First-principles data

At the HSEsol level, calcite-type BO3V shows a mean atomic volume of 8.7 Å^3/atom. Experimentally, BO3V (R-3c) has a volume of 8.64 Å³/atom (diffraction).
According to DFT-LDA, Na3Li(SO4)2·6H2O [R3c, No. 161] has a compression modulus of 42 GPa.
At the r²SCAN+D4 level, euclase (AlBeHO5Si) shows a shear modulus of a randomly oriented polycrystal of 102 GPa, a polycrystalline elastic modulus E of 252 GPa, a ν_iso of 0.237, an elastic stiffness coefficient c11 of 301 GPa, an elastic stiffness coefficient c12 of 87.8 GPa and an elastic stiffness coefficient c13 of 106 GPa.
According to vdW-DF3-opt2, chalcopyrite P2SnZn has a lattice parameter a of 5.661 Å and a c of 11.362 Å. Experimentally, it has a = 5.651 Å.
According to GGA-PBEsol, beta-K2SO4-type Ba2O4Si has a mean atomic volume of 15.6 Å^3/atom. As measured, it has a volume of 15.84 Å³/atom (diffraction).
According to PBE+D3, Al3Pd2Sm [P6/mmm, No. 191] has an E_form of -0.84 eV/atom.
According to HSE06 hybrid DFT, NiSc [Pm-3m, No. 221] has an E_form of -0.47 eV/atom. In the lab, it shows a formation enthalpy of -89.3 kJ/mol (give or take 0.024, by direct synthesis calorimetry).
At the HSEsol level, chalcopyrite CuInS2 [I-42d] (remark: the highest polar mode's) shows a TO(Γ) frequency of 333 1/cm.
According to PBE0, BFeO4Pb [Pnma, No. 62] has an E_form of -1.88 eV/atom.
According to HSEsol, hcp Re [P63/mmc, No. 194] has a lattice parameter a of 2.734 Å and a c of 4.420 Å. Experiment gives it a = 2.761, c = 4.458 Å (hcp, X-ray diffraction).
According to HSE06+D3, body-centered cubic Ba has an elastic stiffness coefficient c33 of 12.3 GPa, an elastic stiffness coefficient c44 of 11.1 GPa and an elastic stiffness coefficient c66 of 11.1 GPa. Experiment gives Ba (Im-3m) a C44 of 9.5 GPa (single crystal).
At the r²SCANh level, Eu3Sb4S9 [Pnma] shows a mean atomic volume of 24.8 Å^3/atom. Experiment gives Eu3Sb4S9 (Pnma) a volume of 24.77 Å³/atom (diffraction).
According to revPBE+D3, skutterudite As3Ir has a compression modulus of 147 GPa. Measurements on it find a bulk modulus of 150 GPa (skutterudite).
According to r²SCAN+D3, tetradymite-type Sb2SeTe2 has a calculated band gap of 0.20 eV. In experiments on Sb2SeTe2 (R-3m), the band gap is 0.34 eV (296 K, optical transmission).
At the HSE06+D3 level, NaI [Fm-3m] shows a mean atomic volume of 31.0 Å^3/atom. When it is measured, the volume is 33.90 Å³/atom (diffraction).
At the r²SCAN-L level, B2 AlIr [Pm-3m, No. 221] shows an E_form of -0.95 eV/atom. Experiment gives it a formation enthalpy of -185 kJ/mol (give or take 0.018, by direct synthesis calorimetry).
According to OFR2, pyrite-type MnS2 has a spin moment per Mn atom of 4.02 Bohr magnetons. Experiment gives it an ordered moment of 5 μB (for Mn, 4.2 K).
At the HSEsol level, sursassite (Al3H3Mn2O14Si3) shows a mean atomic volume of 8.9 Å^3/atom. In experiments on it, the volume is 9.33 Å³/atom (diffraction).
At the rev-vdW-DF2 level, ferberite (FeO4W) [P2/c, No. 13] shows a mean atomic volume of 11.0 Å^3/atom. Experimentally, FeO4W (P2/c) has a volume of 11.25 Å³/atom (diffraction).
At the vdW-DF2 level, kagome Bi5CsTi3 shows an elastic stiffness coefficient c33 of 19.6 GPa, an elastic stiffness coefficient c44 of 8.3 GPa and an elastic stiffness coefficient c66 of 16.7 GPa.
According to MS2, BeTe [F-43m] has a shear modulus of a randomly oriented polycrystal of 44.1 GPa, a polycrystalline elastic modulus E of 107 GPa, a ν_iso of 0.212, an elastic stiffness coefficient c11 of 105 GPa, an elastic stiffness coefficient c12 of 40.2 GPa and an elastic stiffness coefficient c13 of 40.2 GPa. In the lab, BeTe (F-43m) shows a C11 of 89 GPa (film, Raman frequencies of folded acoustic phonons).
According to HSE06 hybrid DFT, CsCl-type CsBr [Pm-3m] has a calculated band gap of 5.50 eV. When CsBr (Pm-3m) is measured, the band gap is 7.5 eV (mean value).
At the r2SCAN meta-GGA level, zinc-blende AsGa [F-43m, No. 216] shows a crystal cohesive energy of 3.31 eV/atom. In experiments on it, the cohesive energy is 146 kcal/mol (ZnS type, atomization enthalpy at 298 K, thermochemical cycle).
At the GGA-PBEsol level, Nd2Ti2O7 [P21] shows an E_form of -3.37 eV/atom.
According to r²SCAN+D3, B6Ba [Pm-3m, No. 221] has a compression modulus of 153 GPa.
According to r2SCAN meta-GGA, alpha-SSn (on the r2SCAN+rVV10 structure) has a clamped-ion dielectric permittivity ε(∞) of 12.5. In the lab, it shows an electronic permittivity of 14 (single crystal, along c, 300 K, oscillator fit to polarised far-infrared reflectivity).
At the r²SCAN0 level, 1T-PtS2 shows a calculated band gap of 2.84 eV. When it is measured, the band gap is 0.95 eV.
At the r2SCAN meta-GGA level, marcasite-type OsP2 [Pnnm, No. 58] shows an E_form of -0.60 eV/atom. When OsP2 (Pnnm) is measured, the formation enthalpy is -31.5 kcal/mol (298 K).
According to HSE06 hybrid DFT, rhombohedral IKO3 has an E_form of -0.85 eV/atom. As measured, IKO3 (P1) has a formation enthalpy of -501.4 kJ/mol (298 K).
At the HSE06+D3 level, O4SiZn2 [R-3, No. 148] shows a calculated band gap of 4.88 eV. When O4SiZn2 (R-3) is measured, the band gap is 5.4 eV (willemite).
According to RPBE, AsSe3Tl3 [R3m, No. 160] (remark: it relaxed far from the starting structure) has a lattice parameter a of 10.716 Å and a c of 8.684 Å. When it is measured, a = 9.87, c = 7.094 Å (single crystal, single-crystal X-ray diffraction).
According to r2SCAN meta-GGA, Ni3Ti-type HfPd3 has a crystal cohesive energy of 5.57 eV/atom.